{"compound": "AlBNAs", "space_group": "R3m", "method": "DFT-r2SCAN", "a-axis length [Å]": 3.250, "lattice constant c [Å]": 16.25, "crystal density [g/cm3]": 4.247, "average nearest-neighbour interatomic distance [Å]": 1.796, "minimum first-shell coordination distance d_min of As [Å]": 2.047, "longest As bond length in the first coordination shell [Å]": 2.047}
{"compound": "GaAlN2", "space_group": "R3m", "system": "+1% uniaxial strain along [1-100]", "method": "DFT-PBEsol", "a-axis length [Å]": 3.161, "lattice constant c [Å]": 15.36, "crystal density [g/cm3]": 4.707, "average nearest-neighbour interatomic distance [Å]": 1.908, "minimum first-shell coordination distance d_min of N [Å]": 1.890, "longest N bond length in the first coordination shell [Å]": 1.959}
{"compound": "CsCl-type ZnY", "method": "DFT-PBEsol", "a-axis length [Å]": 3.521, "crystal density [g/cm3]": 5.867, "average nearest-neighbour interatomic distance [Å]": 3.050, "minimum first-shell coordination distance d_min of Y [Å]": 3.050, "longest Y bond length in the first coordination shell [Å]": 3.050, "measured": "a = 3.577 Å (CsCl type, 298 K)"}
{"compound": "LaCo2B2", "space_group": "I4/mmm", "system": "+3% uniaxial strain along [001]", "method": "DFT-PBEsol", "a-axis length [Å]": 3.535, "lattice constant c [Å]": 10.44, "crystal density [g/cm3]": 7.087, "average nearest-neighbour interatomic distance [Å]": 2.184, "minimum first-shell coordination distance d_min of La [Å]": 3.049, "longest La bond length in the first coordination shell [Å]": 3.535, "measured": "unstrained LaCo2B2 (I4/mmm): a = 3.61, c = 10.2 Å (polycrystal, powder X-ray diffraction)"}